Calculated properties

- NbB2 [Cmmm]: RPBE volume per atom 9.5 A^3/atom
- Ga2AlAs3(1 0 0) surface [I-4m2], 8.1 Å thick: DFT (LDA) ionisation energy 5.13 eV
- YLiSi(10-10) surface [P-62m], 12.0 Å thick: DFT-PBEsol (remark: doubtful) density of states within about 0.2 eV of the Fermi energy 0.103 states/eV per atom
- ordered W0.5Mo0.5S1.5Se0.5 [Pm], two-dimensional structure, 2-layer-thick film: LAK calculated energy band gap 1.20 eV
- TiGa3, (100) slab, with a thickness of about 8 Å: DFT (LDA) density of states within about 0.2 eV of the Fermi energy 0.743 states/eV per atom
- GaAl4Sb5 [Imm2], (010) surface, 10.9 Å film: PBE0@PBE electron affinity (EA) 3.61 eV
- Ru2Al3(0 0 1) surface [I4/mmm], 21.5 Å thick: PET-MAD-S 1.6 (machine-learned potential) γ_surf 1.46 J m⁻²
- NbN [I41md]: DFT-PBE elastic stiffness coefficient c44 209.8 GPa, Poisson's ratio νH in the Hill approximation 0.203, longitudinal sound velocity vl (polycrystalline) 8.764 km s⁻¹, polycrystalline shear wave velocity 5.349 km s⁻¹, θD^el 791.9 K; vs experiment: NbN (hexagonal epsilon-NbN, P63/mmc): Poisson's ratio 0.272 (ceramic, 300 K, ultrasonic interferometry), longitudinal speed of sound 8.77 km/s (ceramic, 300 K, ultrasonic interferometry), transverse speed of sound 4.91 km/s (ceramic, 300 K, ultrasonic interferometry); NbN (phase not stated): Debye temperature 309 K